r2SCAN+rVV10 gives In₂CdRbBr₅ [I4/mcm] a computed energy band gap of 1.88 eV. HSE06 gives BeCr2O4 [Pnma] a max abs(m) in Cr atomic spheres of 2.48 μB. When it is measured, the ordered moment is 1.6 μB (olivine, for Cr, Cr I site, neutron diffraction). r2SCAN+U predicts that LiCu₂BP₂O₁₀H₂ [P2₁2₁2₁] has a V/N of 10.2 A^3/atom. When it is measured, the volume is 10.24 Å³/atom (296 K, diffraction). r²SCAN gives RbMgVO4 [F-43m] an enthalpy of formation of -2.63 eV atom⁻¹. r²SCAN predicts that Rb3TlOs2O8 [P-3m1] has an effective mass of electrons of 6.40 m_0. r²SCAN gives Co₅MoTi₄ [P4/mmm] an EFG tensor eigenvalue Vzz for Mo of 0.20 ×10²¹ V/m², a Mo quadrupolar asymmetry parameter ηQ of 0.00, a Mo quadrupolar coupling magnitude of 0.108 MHz and a highest Mo NQR frequency of 0.032 MHz. HSE06 gives Bi₂AgBa₂ [C2/m] a computed energy band gap of 0.00 eV. r²SCAN predicts that ZnAgPdMg [F-43m] has a second-order elastic constant C11 of 121 GPa, a second-order elastic constant C12 of 102 GPa and a second-order elastic constant C44 of 63.1 GPa. r2SCAN+rVV10 gives C10H14B2Cl4N2O4Pd [P-1] an effective mass of electrons of 1.60 m_0. r²SCAN gives Pt₄PdFeP [P4/mmm] a DOS(EF) (with SOC) of 0.26 per eV per atom. r²SCAN gives Fe₃Mg₂Ge [P6₃/mmc] a L* of 79, a CIELAB red-green coordinate a* of 1, a b* (CIELAB color) of 1 and a CIE 1976 a,b chroma of 1. r2SCAN+U gives Bi₄CoFe₃O₂₄As₄ [P-1] a total magnetic moment per atom of 0.00 μB per atom. r²SCAN predicts that ScGe [Cmcm] has a K0 of 98 GPa. r²SCAN gives AlInPt₂Mg₄ [P-6m2] a computed energy gap including spin-orbit interaction of 0.00 eV. r²SCAN gives Al₅Fe₆Ta [P2/m] a dNN(Fe–Al) of 2.46 Å and a dNN(Ta–Fe) of 2.55 Å. HSE06 predicts that Bi₂CaO₄ [R3m] has a computed min. direct gap of 2.92 eV, a computed energy gap including spin-orbit interaction of 1.96 eV and a computed lowest direct bandgap including spin-orbit interaction of 2.56 eV. r²SCAN gives Rb2OsF6 [P-3m1] a separation of the two highest valence bands in the VBM spin channel of 0.61 eV. r²SCAN predicts that Ga₂Ru₂Mg [P4/mbm] has a plasma frequency of 1.83 eV, a √⟨v_F²⟩ of 3.41 ×10⁵ m/s, a product of electrical resistivity ρ and carrier mean free path λ of 51.0 ×10⁻¹⁶ Ω m², a plasma frequency along the direction where it is lowest of 1.80 eV, a largest principal value of ωp of 1.90 eV and a resistivity–mean free path product along the best axis of 44.4 ×10⁻¹⁶ Ω m². r²SCAN gives CdTeO4 [P2/c] a dNN(Te–O) of 1.84 Å and a dNN(Cd–O) of 2.20 Å. r2SCAN+rVV10 shifted to the HSE06 gap predicts that PSeCl [C2/m] has a RI (long-wavelength limit) of 2.30, a high-frequency dielectric constant of 5.28, an optical constant n at 589 nm of 2.44, a static electronic birefringence of 0.461, an optical birefringence at 589 nm of 0.562 and a direct absorption edge (α = 1 μm⁻¹) of 3.00 eV. r²SCAN predicts that In₃La₂ [P4/mbm] has a mean Bader atomic volume of lanthanum of 26.6 Å^3 and a mean Bader atomic volume of indium of 32.8 Å^3. r2SCAN+U predicts that CeTl₂LiBr₆ [P2₁/c] has an E_hull of 32 meV/atom and a mass density of 5.23 g/cm^3. r2SCAN shifted to the HSE06 gap gives Tb₂PrK₃O₆ [C2/m] a RI (long-wavelength limit) of 1.82, a high-frequency dielectric constant of 3.32, an optical constant n at 589 nm of 1.85, a static electronic birefringence of 0.084, an optical birefringence at 589 nm of 0.091 and an Abbe's number of 39. r²SCAN gives Ag2TeSe3 [Immm] a real relative permittivity (n² − k²) at 633 nm of 1.2 and an Im(ε) at 633 nm of 32.